formula, symmetry, case, theory, remark, result, experiment
rhombohedral PtTe, R-3m, "free-standing 2D crystal, 2-layer", DFT-LDA, -, workfunction 4.83 eV, -
tetragonal ordered Sr0.5Ca0.5AlO3, P4/mmm, "neutral O vacancy (site 1 of 2), 30-atom cell, chemical potentials of the pure elements", AM05, doubtful: it includes the strain energy of another functional's geometry, energy of formation 0.08 eV, -
AuCuIn2O4, C2/m, "(010) surface, 8.3 Å film", PBE+D3(BJ), -, ionization potential 4.50 eV, -
NiGe, -, "(001) film, about 9 Å thick, with Al for the outermost Ge", DFT (PBE), -, average nearest-neighbour interatomic distance 2.349 Å; distance between the outermost atomic planes 7.167 Å; nearest-neighbour distance from a substitution site to the rest of the slab 2.337 Å, -
ordered Sn0.5Ge0.5Se, -, free-standing 2D crystal, DFT (PBE), -, calculated band gap 1.02 eV, -
monoclinic BiSbTe3, Cm, -, PBE+D3(BJ), -, volume 32.6 Å³/atom, -
alpha-zirconium monosilicide, Pnma, "neutral Si self-interstitial, in the silicon-rich limit, using a cell of 32 atoms", DFT (r2SCAN), doubtful: it includes the strain energy of another functional's geometry, energy of formation 4.71 eV, -
tetragonal Hg4RbAs3, P4/mmm, -, DFT (PBE), -, electronic density of states near the Fermi level (within about 0.4 eV) 0.381 states/eV per atom, -
trigonal Ge2SiC (11-20), P3m1, 8.8 Å thick, WC, -, electronic density of states near the Fermi level (within about 0.2 eV) 0.092 states/eV per atom, -
tetragonal NiLaBN, P4/nmm, "Zn-for-Ni substitution, site fraction 1/8", DFT-LDA, -, energy of substitution 1.25 eV, -
delafossite CuLaO2, R-3m, -, PET-MAD-S 1.6 (machine-learned potential), -, volume 17.9 Å³/atom, volume = 18.10 Å³/atom (diffraction)
SnP, I4mm, "(100) surface, 5.7 Å film", RPBE, -, γ_surf 0.47 J/m2, -
orthorhombic ordered W0.75Mo0.25S2, Pmm2, "neutral Mo antisite on the W site (site 1 of 3), simulation box of 24 atoms", PBE+D3(BJ), -, average outward relaxation of the first-neighbor shell around the defect -0.002 Å; largest displacement magnitude among host-lattice atoms 0.005 Å, -
alpha-gallium sesquioxide (0001), -, 6.7 Å thick, PBE0@PBE, -, ionization potential 8.90 eV, -
monoclinic ordered AlP0.5As0.5, Cm, -, DFT (PBE), -, volume 22.2 Å³/atom, -
monoclinic GaAl11Mo3Ti3, Cm, far configuration, DFT (PBEsol), "doubtful: the cells may differ in a second way, such as a distortion that only some of them made, so their differences needn't come from the stated change", electronic density of states near the Fermi level (within about 0.4 eV) 0.611 states/eV per atom, -
tetragonal NiPtFeMn, P4mm, -, rev-vdW-DF2, doubtful: it includes the strain energy of another functional's geometry, E_f -0.07 eV atom⁻¹, -
orthorhombic PdPtGeSi, Pmn2_1, -, DFT (PBE), -, a 3.597 Å; b lattice parameter 5.801 Å; c 6.137 Å; D_calc 10.43 g/cm^3; average nearest-neighbour interatomic distance 2.472 Å; smallest interatomic separation 2.437 Å, -
rhombohedral ordered AlAs0.2Sb0.8 (11-20), R3m, 4.3 Å thick, PBE+D3(BJ), doubtful: it includes the strain energy of another functional's geometry, γ_surf 0.68 J/m2, -
graphite (carbon), P6_3/mmc, -, hybrid DFT (HSE06), -, calculated band gap 0.00 eV, "band gap = 0.0 eV (graphite, 0 K)"
tetragonal ordered AlSb0.5As0.25P0.25, P-42m, -, DFT (PBEsol), -, bulk modulus B0 65 GPa, -
trigonal Ga3PAs2 (11-20), P3m1, 5.9 Å thick, DFT (PBEsol), -, γ_surf 0.78 J/m2, -
orthorhombic SnCuAg2 (100), Pmn2_1, 9.2 Å thick, PW91, doubtful: it includes the strain energy of another functional's geometry, γ_surf 0.51 J/m2, -
α-cristobalite SiO2, P41212, "(001) surface, 5.3 Å film", DFT-LDA, -, ionization potential 8.23 eV, SiO2 (amorphous): ionisation energy = 9.4 eV
WMo3O12, Pm, "P substituting for O (site 4 of 12), 2.08% P", rVV10, -, calculated largest eigenvalue gap in the neighborhood of the Fermi level 0.504 eV; calculated energy gap between occupied and unoccupied states 0.240 eV, -
trigonal In2BAs3, P3m1, -, DFT (PBE), -, electronic density of states near the Fermi level (within about 0.2 eV) 0.064 states/eV per atom, -
trigonal TiSiC2, P3m1, "P-for-C substitution (site 2 of 6), site fraction 1/18", DFT (PBE), doubtful, cell spin magnetic moment 0.007 μB; max. atomic spin moment ms 0.001 μB, -
3R-MoSe2, R3m, "sheet, 3 layers", hybrid DFT (HSE06), doubtful, electron affinity (EA) 3.96 eV, -
monoclinic AlGa2AsSb2, C2, "Te-for-Sb substitution (next to 4 Ga), site fraction 1/10", DFT-LDA, -, calculated energy gap between occupied and unoccupied states 0.000 eV, -
TaNb2N3, Amm2, "(010) surface, 4.4 Å film", DFT (PBEsol), -, workfunction 4.00 eV, -
trigonal Al2GaN3 (11-20), P3m1, 9.4 Å thick, DFT (PBE), -, electron affinity (EA) 3.39 eV, -
Ti3F6Br2Cl4, C2/m, -, PBE+D3(BJ), -, D_calc 2.622 g/cm^3; average nearest-neighbour interatomic distance 2.086 Å; a 8.727 Å; b lattice parameter 15.49 Å; c 5.521 Å; angle between the a and c axes of the conventional cell 108.4 deg, -